| formula | symmetry | case | theory | calculated smallest direct gap [eV] | experimental value |
|---|---|---|---|---|---|
| LaVO4(1 0 0) surface | P4/nbm | 11.5 Å film | HSE06 | 4.475 | - |
| BaCrO4(1 0 0) surface | Pnma | 13.5 Å film | HSE06 | 4.122 | bulk BaCrO4 (Pnma): band gap 2.6 eV |
| In2O3 | R-3 | - | PBEsol | 1.187 | In2O3 (bixbyite, Ia-3): optical gap 3.71 eV |
| Ag2GeS2Te | Imm2 | (010) surface, 5.9 Å film | HISS | 1.612 | - |
| Rb2SbF5(0 0 1) surface | Cmcm | 6.8 Å film | HSE06 | 5.085 | - |
| MgZnO2 | Pmma | (100) surface, 6.4 Å film | HSE12 | 4.380 | MgZnO2 (alloy, P63mc): band gap 4.5 eV (film) |
| YGaI4 | C2/m | sheet, 1 layer | rVV10 | 1.504 | - |
| KO3I | P2_1/m | - | WC | 3.047 | KO3I (P1): optical gap 4.02 eV (single crystal, 298 K, optical absorption edge) |
| CdZnSSe | Pm | (010) surface, 14.1 Å film | HSE06 | 2.572 | Cd0.5Zn0.5S0.5Se0.5 (wurtzite, P63mc): band gap 2.45 eV (film, 300 K, optical transmission) |
| RbSnCl3 | P2_1/m | - | LDA | 3.031 | - |
| ZnRe2O8 | P-3m1 | sheet, 1 layer | LDA | 4.160 | - |
| BiSb2GaTe6 | P1 | sheet, 2 layers | HSE12s | 1.011 | - |